Calculated properties

| compound | space group | system | measured | method | remark | result |
|---|---|---|---|---|---|---|
| K$_{2}$Ca$_{6}$Si$_{4}$O$_{15}$ | P2/c | - | - | r²SCAN | - | ρ 3.17 g/cm^3; E$_{compound}$ − E$_{competing}$ phases -5 meV atom⁻¹; cohesive energy (E$_{coh}$) 5.95 eV/atom |
| Be2Ge2As3P | C2 | - | - | r2SCAN+rVV10 | - | shear modulus of elasticity 62 GPa; Young's modulus (Y) 148 GPa |
| ilmenite-type MnSnO$_{3}$ | - | - | - | r2SCAN+U | - | ΔH$_{f}$ -2.0 eV/atom |
| Y2W3Si4 | Pnma | - | - | r²SCAN | - | elongation of the Wulff polyhedron 1.11; flatness of the Wulff polyhedron 1.009; area fraction of the dominant facet family in the Wulff shape 21 %; average surface energy γ$_{avg}$ of the Wulff particle 1.81 J/m^2; energy of formation of a 5 nm nanocrystal -0.305 eV/atom; sphericity of the Wulff shape 0.95 |
| CdIn$_{4}$As$_{4}$S | R3m | - | - | r2SCAN+rVV10 | - | net magnetic moment μ 0.0 μ_B/atom |
| Sr$_{2}$Pd$_{3}$ | Cmce | - | - | r²SCAN | - | ρ 7.02 g/cm^3; E$_{compound}$ − E$_{competing}$ phases -6 meV atom⁻¹; cohesive energy (E$_{coh}$) 3.82 eV/atom; density of states at the Fermi energy 0.22 per eV per atom |
| MgTiN$_{2}$ | R$\bar{3}$m | anion: N | - | r²SCAN | - | hydrolysis energy (forming NH$_{3}$) -1.71 eV per H₂O |
| NaSr$_{3}$Be$_{3}$(BO$_{3}$)$_{3}$F$_{4}$ | R3m | - | - | r²SCAN | - | shear modulus of elasticity 32 GPa; Young's modulus (Y) 85 GPa |
| YCuSb$_{2}$ | P4/nmm | - | - | r²SCAN | - | cell volume per atom 23 A^3/atom |
| Pd5SmAs | P4/mmm | - | - | r²SCAN | - | cell volume per atom 17 A^3/atom |
| Bi$_{3}$AsTe$_{6}$ | Cm | - | - | r2SCAN+D4 | - | net magnetic moment μ 0.0 μ_B/atom |
| GdMn3V4O12 | Im-3 | - | - | r2SCAN+rVV10 | the magnetic order is undecided | maximum local moment m$_{max}$ 6.88 μB; magnetization 0.75 T; min(E$_{non}$-FM) − E$_{FM}$ -2 meV per magnetic atom |
| 2H-AlN | - | (10$\bar{1}$0) face | AlN (P63mc): ionisation energy = 9.5 eV (air-exposed epitaxial film, unchanged after sputter and anneal, synchrotron ARUPS); AlN (wurtzite, P63mc): electron affinity = 1.9 eV (298 K) | G0W0 from r2SCAN, with the vacuum from r2SCAN | - | E$_{vac}$ − E$_{CBM}$ (G_0W_0) 1.11 eV; IP (G0W0, most stable surface) 7.48 eV |
| ZnTiN$_{2}$ | P3m1 | (01$\bar{1}$2) face | - | r²SCAN | - | γ$_{surf}$ 1.4 J/m^2 |
| Cu3MgFe2O8 | R-3m | - | - | r2SCAN+U | - | shear modulus of elasticity 61 GPa; Young's modulus (Y) 165 GPa |
| Bi$_{2}$ZnO$_{5}$ | Pbca | Ca interstitial (Ca$_{\mathrm{i}}$) | - | the study of a defect in DD-RSH-CAM (with r2SCAN's lattice and size correction) | - | donor level below the CBM (DD-RSH-CAM) 0.39 eV; min(E$_{T}$ − E$_{V}$, E$_{C}$ − E$_{T}$) for the deepest defect level in DD-RSH-CAM 0.39 eV |
| Li2Ti6O13 | C2/m | - | volume = 12.32 Å³/atom (diffraction) | r²SCAN | - | cell volume per atom 12 A^3/atom |
| K2PtC2 | P-3m1 | (11-20) surface | - | r2SCAN+rVV10 | - | γ$_{surf}$ 0.5 J/m^2 |
| orthorhombic Lu$_{2}$W$_{3}$O$_{12}$ | - | Li interstitial (Li$_{\mathrm{i}}$) | - | r²SCAN | - | Li–host binding energy for a single guest atom 0.53 eV; insertion voltage for a single Li atom 0.53 V; relaxation volume Ω$_{rel}$ of an interstitial lithium atom -29.2 Å³; difference in total cell magnetic moment (with minus without one interstitial Li atom) 1 μB |
| HfAgGa2 | P4/mmm | - | - | r²SCAN | - | shear modulus of elasticity 56 GPa; Young's modulus (Y) 146 GPa |
| Ba$_{24}$RuMo$_{7}$O$_{48}$ | P$\bar{1}$ | - | - | r²SCAN | - | cell volume per atom 16 A^3/atom |
| KFeP | P4/nmm | - | - | r2SCAN+rVV10 | - | maximum local moment m$_{max}$ 2.59 μB; magnetization 0.00 T; absolute spin polarisation at the Fermi level 0.00 %; min(E$_{non}$-FM) − E$_{FM}$ -222 meV per magnetic atom |
| BaCdO$_{2}$ | Pnma | start: r²SCAN | - | G0W0 from r2SCAN | - | minimum direct G0W0 band gap (r2SCAN starting point) 2.58 eV; minimum direct gap minus fundamental gap from G0W0 on top of r2SCAN 0.10 eV |
| Sr$_{2}$InAl$_{3}$ | Cm | - | - | r²SCAN | - | ΔH$_{f}$ -0.4 eV/atom |
| Fe$_{8}$PdGa$_{7}$Te$_{8}$O$_{48}$ | C2 | - | - | r²SCAN | the magnetic order is undecided | maximum local moment m$_{max}$ 3.99 μB; magnetization 0.02 T; min(E$_{non}$-FM) − E$_{FM}$ -14 meV per magnetic atom |
| C$_{2}$H$_{6}$P$_{2}$S$_{6}$ | P2$_{1}$/c | B dopant on a C site (B$_{\mathrm{C}}$) | - | the study of a defect (r2SCAN+rVV10, against HSE06's band edges) | - | defect formation energy (DFE) with E$_{F}$ at the center of the band gap, under defect-favoring growth conditions 2.67 eV |
| CaZn$_{2}$P$_{2}$ | P$\bar{3}$m1 | - | - | r²SCAN | - | ρ 4.07 g/cm^3; E$_{compound}$ − E$_{competing}$ phases -105 meV atom⁻¹; cohesive energy (E$_{coh}$) 3.21 eV/atom |
| SrCu$_{4}$Au$_{8}$ | I4/mmm | - | - | r²SCAN | - | ΔH$_{f}$ -0.2 eV/atom |
| LiPbI$_{3}$ | P2$_{1}$/m | - | - | HSE | - | calculated direct band gap 3.42 eV; calculated SOC-corrected band gap 2.52 eV |
| TiNF | Pmmn | - | - | r²SCAN | - | smallest energy separation to the next band among states near the valence band maximum 1.30 eV; smallest principal effective mass of holes 0.18 m_0; splitting between the spin-up and spin-down valence band maxima 0.00 eV; separation ΔE between the top valence band and the next lower band at the hole band edge 1.38 eV |
| BiInS3 | Pnma | (001) surface | - | r2SCAN+rVV10 | - | ionization energy 6.2 eV |
| Cu$_{15}$Mg$_{8}$Ge$_{8}$NbTe$_{32}$ | I$\bar{4}$ | (0 0 1) face | - | r2SCAN+rVV10 | - | γ$_{surf}$ 0.6 J/m^2 |